9R-barium metasilicate (-1.2% biaxial strain parallel to (11-20)) was studied in PBEsol, where its static dielectric constant κ equals 16.9. As measured, unstrained BaSiO3 (P212121) has a static permittivity of 11.1 (polycrystal, 92.4% dense, Hakki-Coleman resonator).
Within MACE-MPA-0 (machine-learned potential), monoclinic AuCu3O2 [P2] is found to have a formation enthalpy of -0.38 eV/atom.
KLiZrF6 [P312] was studied in HSE06, where its formation enthalpy equals -3.58 eV/atom.
Within BEEF-vdW, hexagonal Pd3Ni3GeSi2 [P-6] is found to have a formation enthalpy of -0.54 eV/atom.